Calculated properties

NiPtAl14 (Cmmm)
functional: PET-OMat-S (machine-learned potential)
V/N: 15.5 Å³ per atom

CsCNS (No. 62)
functional: r2SCAN meta-GGA
cell parameter a: 8.038 Å
unit-cell parameter b: 6.301 Å
unit-cell edge length c: 8.413 Å
theoretical density: 2.977 g/cm3
⟨d_NN⟩: 1.793 Å
shortest interatomic distance d_min: 1.185 Å
experimental value: a = 7.978, b = 6.332, c = 8.332 Å (diffraction, on the paper's own axes), density = 2.98 g/cm³ (orthorhombic)

ordered Mg₀.₅Cd₀.₅S₀.₂₅Te₀.₇₅ (No. 25), gallium substituting for cadmium (GaCd) (next to 4 Te), 1 in 8
functional: r2SCAN+D3(BJ)
remark: doubtful
total spin magnetic moment of the cell: 0.500 Bohr magnetons
highest spin magnetic moment among all atomic sites: 0.132 Bohr magnetons

ordered Ga₀.₇₅Al₀.₁₂₅In₀.₁₂₅P₀.₇₅As₀.₂₅ (No. 1)
functional: PET-OMat-S (machine-learned potential)
V/N: 22.2 Å³ per atom

thallium cadmium tin telluride Tl₂CdSnTe₄ (No. 121), (100) slab, 13.0 Å film
functional: r2SCAN+rVV10
remark: doubtful: it includes the strain energy of another functional's geometry
surface energy per unit area: 0.30 J/m2

SbGaSe₂Te (No. 160), two-dimensional structure, 2 layers
functional: PBE+D3(BJ)
cleavage energy E_cl: 0.51 J/m2

zirconium vanadium carbide ZrVC₂ (No. 166), (112̄0) slab, 4.7 Å film
functional: DFT-LDA
DOS near E_F (about ±0.2 eV): 0.535 states/eV per atom

rock-salt ZnO (Fm-3m)
functional: r2SCAN meta-GGA
V/N: 9.7 Å³ per atom
experimental value: ZnO (P63mc): volume = 11.90 Å³/atom (293 K, diffraction)

silver tantalum sulfide AgTaS₃ (No. 63), neutral sulfur vacancy (VS) (10-fold site), 30-atom cell
functional: r2SCAN meta-GGA
DOS near E_F (about ±0.4 eV): 0.231 states/eV per atom

cadmium chloride CdCl₂ (No. 166), two-dimensional structure, 3 layers
functional: r2SCAN+D4
electron affinity (EA): 3.98 eV

AgCuAu2Sn2 (Immm), (100) surface, 6.0 Å film
functional: GGA-PBE
WF: 4.33 eV

Nb2W3S5Se5 (Cm), sheet, 1 layer
functional: PET-MAD-S 1.6 (machine-learned potential)
remark: doubtful: it includes the strain energy of another functional's geometry
formation energy: -0.90 eV per atom

sodium magnesium fluoride NaMgF₃ (No. 62)
functional: GGA-PBE
theoretical bandgap: 6.92 eV

TeI, two-dimensional structure
functional: PBEsol+D3
electron affinity (EA): 4.69 eV

Sb4AsPS4 (Cm), Te substituting for S (site 4 of 4), 1 in 12
functional: GGA-PBEsol
ΔE_sub: 0.56 eV

AlCu2GaO4 (P-3m1), neutral Al vacancy, 32-atom cell, from the pure elements
functional: GGA-PBEsol
ΔE_f: 9.58 eV

Sn₂TiSiO₈ (No. 156)
functional: optB88-vdW
m_e*: 0.73 m_e

Ce2IrFeSi2 (P-4m2)
functional: GGA-PBEsol
highest spin magnetic moment among all atomic sites: 0.595 Bohr magnetons

Ti₂Zr₄WHfN₈ (No. 139)
functional: r2SCAN meta-GGA
remark: doubtful: it includes the strain energy of another functional's geometry
formation energy: -1.69 eV per atom

GeSi₂ (No. 156), antimony substituting for germanium (SbGe) (next to 3 Ge and 1 Si), 1 in 12
functional: GFN1-xTB (tight binding)
theoretical largest eigenvalue gap in the neighborhood of the Fermi level: 0.226 eV
theoretical energy of the lowest unoccupied state relative to the highest occupied state: 0.000 eV

MgGeP₂ (No. 122)
functional: SevenNet-0 (machine-learned potential)
V/N: 22.6 Å³ per atom

2H-SnS₂ (No. 164), phosphorus substituting for sulfur (PS), 1 in 18
functional: optB88-vdW
theoretical largest eigenvalue gap in the neighborhood of the Fermi level: 0.726 eV
theoretical energy of the lowest unoccupied state relative to the highest occupied state: 0.000 eV
experimental value: undoped SnS2 (2H polytype, hexagonal layered, P-3m1): band gap = 2.25 eV (single crystal, 300 K, FTIR optical absorption)

InGa2AlP4 (Cm), (010) surface, 9.8 Å film
functional: GGA-PBEsol
electron affinity (EA): 3.94 eV

FeB-type HfSi
functional: r2SCAN meta-GGA
cell parameter a: 6.866 Å
unit-cell parameter b: 3.773 Å
unit-cell edge length c: 5.225 Å
experimental value: a = 6.889, b = 3.772, c = 5.223 Å (diffraction, on the paper's own axes)

HfSiTe, iodine substituting for tellurium (ITe) in a sheet, under +0.5% of biaxial strain in its plane, 1 in 8
functional: PET-MAD-S 1.6 (machine-learned potential)
ΔE_sub: 0.13 eV

ordered TiSi₀.₅Ge₀.₅(100) surface (No. 12), 4.4 Å film
functional: DFT-LDA
WF: 3.89 eV

bcc Fe (Im-3m), (001) surface, 10.1 Å film
functional: GGA-PBEsol
⟨d_NN⟩: 2.409 Å
film thickness measured between the outermost atomic centers: 8.385 Å
shortest interatomic distance d_min: 2.403 Å

full-Heusler Co₂FeGe, gold substituting for cobalt (AuCo), 1 in 16
functional: MACE-MPA-0 (machine-learned potential)
ΔE_sub: 1.82 eV

scheelite-type WBaO₄
functional: PBE0@PBE
theoretical largest eigenvalue gap in the neighborhood of the Fermi level: 7.124 eV
theoretical energy of the lowest unoccupied state relative to the highest occupied state: 7.124 eV

tantalum niobium nitride Ta₂NbN₃ (No. 189)
functional: GGA-PBE
V/N: 10.9 Å³ per atom

Cu₇Ni intermetallic (No. 225), neutral nickel vacancy (VNi), 32-atom cell
functional: GGA-PBE
DOS near E_F (about ±0.4 eV): 0.386 states/eV per atom

ordered Sn₀.₅Si₀.₅O₂(010) surface (No. 65), 9.8 Å film
functional: HSE06@PBE
theoretical bandgap: 2.86 eV